InF2 in C2/c was studied in GW (G0W0 from r2SCAN), where its theoretical band gap equals 3.5 eV.
Within r2SCAN, the strontium silver fluoride SrAg$_2$F$_{11}$ in I4/mcm is found to have an Ag 4d PDOS per atom integrated over occupied states of 8.4, an occupied Ag 4d band center relative to the valence band maximum of -5.27 eV, a F 2p PDOS per atom integrated over occupied states of 5.5 and an occupied F 2p band center relative to the valence band maximum of -2.27 eV.
Within r2SCAN, Au4GaSb in P-1 is found to have an elastic constant C$_{24}$ of -24.0 GPa, an elastic constant C$_{25}$ of 5.3 GPa, an elastic constant C$_{26}$ of 11.8 GPa, an elastic constant C$_{34}$ of -20.3 GPa, an elastic constant C$_{35}$ of 20.4 GPa and an elastic constant C$_{36}$ of 8.4 GPa.
Within r2SCAN, AgAlSe2 in P3m1 is found to have a cell volume per atom of 21 Å3/atom. In experiments on AgAlSe2 (I-42d), the volume is 23.83 Å³/atom (diffraction).